Computed values

tetragonal Mn<sub>3</sub>Cd<sub>2</sub>MgTe<sub>6</sub> in P4/mmm (at 1 GPa) was studied in PBEsol, where its volume equals 24.3 Å³/atom.
SnGe9 in Imm2 (+0.8% uniaxial strain along [001]) was studied in PBEsol, where its volume equals 24.0 Å³/atom.
Within PBE, TiCo2Al in P4/mmm (+1% biaxial strain in the (110) plane) is found to have a strain normal to the (110) plane of -0.772 %.
orthorhombic In<sub>5</sub>PS<sub>4</sub>Cl<sub>2</sub> in Amm2 was studied in r2SCAN, where its formation energy equals -0.55 eV/atom.
Within SevenNet-l3i5 (machine-learned potential), tetragonal ZrHfGe<sub>2</sub>O<sub>8</sub> in I-4m2 is found to have a volume of 12.0 Å³/atom.
hexagonal Sn<sub>6</sub>Mn<sub>6</sub>Lu in P6/mmm (on the lattice of LuRe6Sn6) was studied in PBE, where its density of states within about 0.4 eV of the Fermi level equals 0.611 states/eV per atom, its spin polarisation near the Fermi level equals -19.44 % and its largest spin moment on one atom equals 2.473 μB. When unstrained Sn6Mn6Lu (P6/mmm) is measured, the ordered moment is 2.15 μB (for Mn, roughly, at 2 K, by neutron diffraction).
Within PBEsol, orthorhombic ZnNaHBr<sub>2</sub> in Pmmm is found to have a lattice constant a of 3.512 Å, a lattice constant b of 3.737 Å, a lattice constant c of 7.394 Å, a density of 4.263 g/cm³ and a mean distance to the nearest neighbour of 2.401 Å.
Within MACE-MPA-0 (machine-learned potential), orthorhombic chromium tantalate (CrTaO<sub>4</sub>) in Cmmm (-1% biaxial strain in the (001) plane) is found to have a volume of 11.1 Å³/atom.
Within PBE, a nanosheet of MnCu<sub>2</sub>Br<sub>6</sub> (+3% biaxial strain in its plane) is found to have an electron affinity of 6.03 eV.
Within GFN1-xTB (tight binding), Ti2CN in Pmmn (+1.6% uniaxial strain along [010], other dimensions held) is found to have an energy relative to the unstrained cell of 3.480 meV/atom and a uniaxial stress, positive in tension of 6.385 GPa.
Within LDA, orthorhombic TiTaHf<sub>2</sub>O<sub>8</sub> in Pmm2 (remark: doubtful) is found to have a density of states within about 0.4 eV of the Fermi level of 0.286 states/eV per atom and a spin polarisation near the Fermi level of 61.40 %.
Within PBEsol, cubic Ti<sub>4</sub>C<sub>3</sub>N in Pm-3m (+1.6% biaxial strain in the (001) plane, other dimensions held) is found to have a density of states within about 0.2 eV of the Fermi level of 0.230 states/eV per atom, an energy relative to the unstrained cell of 10.14 meV/atom and a mean in-plane stress, positive in tension of 10.17 GPa.
AlB2-type Ga<sub>2</sub>Ca was studied in r2SCAN, where its density of states within about 0.2 eV of the Fermi level equals 0.431 states/eV per atom and its mean Fermi velocity equals 5.970 10⁵ m/s.
rock salt lead selenide was studied in rev-vdW-DF2, where its volume equals 29.4 Å³/atom. As measured, it has a volume of 28.67 Å³/atom (298 K, diffraction).
HfZr2NbO8 in P-4m2 (+0.75% biaxial strain in the (001) plane) was studied in PBE, where its volume equals 11.4 Å³/atom.
Within PBE, cubic BiCo<sub>2</sub>Ti in Fm-3m is found to have a density of 10.29 g/cm³, a mean distance to the nearest neighbour of 2.698 Å, a lattice constant a of 6.231 Å and a mean distance from the Bi site to its 8 nearest neighbours of 2.698 Å.
Within LDA, monoclinic PdPt<sub>3</sub>Ge<sub>2</sub>Si<sub>2</sub> in Pm (-0.75% biaxial strain in the (010) plane) is found to have a volume of 15.2 Å³/atom.
Within r2SCAN, BiIn2GaO6 in R3 (remark: doubtful) is found to have a mean electron effective mass of 0.98 m_e.
Within WC, monoclinic AlCdS<sub>2</sub>Cl in P2/m is found to have a hole mass (harmonic mean over directions) of 1.139 m_e.
rhombohedral Lu<sub>3</sub>AsSe<sub>3</sub> in R3m was studied in r2SCAN, where its calculated smallest direct gap equals 1.247 eV.
Within LDA, orthorhombic SnMnCu<sub>2</sub> in Cmcm (-2.25% biaxial strain in the (100) plane, other dimensions held) is found to have a net magnetic moment of 0.89 μB/atom. When unstrained SnMnCu2 (Fm-3m) is measured, the saturation moment per atom is 1.02 μB.
trigonal ReSnS<sub>3</sub>Te in P3m1 was studied in PBE+D3(BJ), where its density equals 6.761 g/cm³, its mean distance to the nearest neighbour equals 2.603 Å, its lattice constant a equals 3.307 Å, its lattice constant c equals 13.71 Å and its mean distance from the Sn site to its 6 nearest neighbours equals 2.927 Å.
Within PBEsol, tetragonal TlRu<sub>2</sub>Li in I4/mmm is found to have a net magnetic moment of 0.34 μB/atom.
Within r2SCAN+D3(BJ)-ATM, tetragonal VGaMg<sub>2</sub>P<sub>4</sub> in I-4 is found to have a volume of 21.8 Å³/atom.
MnFeP2S6 in C2 (+2.25% uniaxial strain along [010]) was studied in optB88-vdW, where its density of states within about 0.2 eV of the Fermi level equals 0.672 states/eV per atom, its spin polarisation near the Fermi level equals -12.40 % and its largest spin moment on one atom equals 4.121 μB.
rhombohedral Cr<sub>4</sub>CaS<sub>8</sub> in R-3m (spins ferromagnetic) was studied in LDA, where its volume equals 19.0 Å³/atom.
Within LDA+U, tetragonal CrVBa<sub>2</sub>O<sub>6</sub> in P4/mmm is found to have a density of states within about 0.2 eV of the Fermi level of 0.269 states/eV per atom, a spin polarisation near the Fermi level of 99.97 % and a largest spin moment on one atom of 2.173 μB.
Within PBEsol, SrCaGa2H2F8 in I4/mmm (+1% biaxial strain in the (100) plane) is found to have a lattice constant c of 6.680 Å, a density of 3.716 g/cm³, a mean distance to the nearest neighbour of 1.931 Å, a shortest distance from F to its first shell of neighbours of 1.932 Å, a longest distance from F to its first shell of neighbours of 1.932 Å and a strain normal to the (100) plane of -0.667 %.
monoclinic Al<sub>4</sub>Ga<sub>2</sub>As<sub>3</sub>Sb<sub>3</sub> in Cm (+0.75% biaxial strain in the (100) plane) was studied in PET-OMAD-S (machine-learned potential), where its energy relative to the unstrained cell equals 0.724 meV/atom and its mean in-plane stress, positive in tension equals 0.600 GPa.
rhombohedral TiPTe<sub>3</sub> in R-3 was studied in r2SCAN, where its net magnetic moment equals 0.21 μB/atom.
A sheet of PtSe2 (+1% uniaxial strain in its plane, at right angles to a shortest lattice vector, other dimensions held) was studied in LAK (remark: doubtful), where its hole mass (harmonic mean over directions) equals 2.765 m_e.
rhombohedral ordered In<sub>0.75</sub>Al<sub>0.25</sub>As in R3m (-1.5% biaxial strain in the (0001) plane) was studied in PBE, where its strain normal to the (0001) plane equals 0.830 %.